compound	space group	system	theory	remark	result	experimental value
NbRh	P2/m	-	optB88-vdW	doubtful: it includes the strain energy of another functional's geometry	E_form -0.42 eV/atom	-
Zr8Fe3Ni	P422, tetragonal	-	EAM (force field)	doubtful: it relaxed to a cell whose proportions differ from the given one's by over 8%; without LO-TO splitting	highest phonon wavenumber at q = 0 (without LO–TO splitting) 268 cm⁻¹	-
HgSb2Se2Cl2	C2/m, monoclinic	-	DFT-PBEsol	-	elastic-constant Debye temperature T_D 132.1 K	-
SrCaF2	R-3m	-	vdW-DF3-opt2	-	E_form -3.01 eV/atom	-
BaCuP	P6_3/mmc, hexagonal	-	DFT-PBEsol	-	density of states within about 0.2 eV of the Fermi energy 0.191 states/eV per atom; intraband plasma energy for polarisation parallel to the basal plane 2.308 eV; Drude plasma energy ħω_p along the c axis 1.413 eV; direction-averaged resistivity scaling figure of merit (ρ_0λ) 56.40 10⁻¹⁶ Ω m²; bulk resistivity × MFP, basal plane 46.62 10⁻¹⁶ Ω m²; ρλ along the c-axis 97.11 10⁻¹⁶ Ω m²	-
Fr2Tl2I3Br	Pm	-	rVV10	-	atomic volume 48.7 A^3/atom	-
BaCaCu4Si4	Cmmm	-	DFT (r2SCAN)	-	density of states within about 0.2 eV of the Fermi energy 0.358 states/eV per atom	-
NbMnRuIr	F-43m	-	DFT (r2SCAN)	without LO-TO splitting	highest phonon wavenumber at q = 0 (without LO–TO splitting) 235 cm⁻¹	-
GaB3Sb2As2	Cm, monoclinic	+2% uniaxial deformation along [010]	PET-OMAD-S (machine-learned potential)	-	total energy per atom referenced to zero strain 3.107 meV atom⁻¹; uniaxial tensile stress (negative in compression) 2.700 GPa	-
SrCuSeF	P4/nmm, tetragonal	-	DFT (LDA)	-	calculated band gap 1.38 eV	SrCuSeF (P4/nmm): optical gap 2.8 eV (at an unstated temperature, by optical transmission, on a film)
Mg2AgGaTe4	I-42m, tetragonal	-	DFT (r2SCAN)	-	bulk modulus B 41 GPa	-
MnHfF6	R-3, rhombohedral	-	HISS	-	net spin moment 0.62 Bohr magnetons per atom	-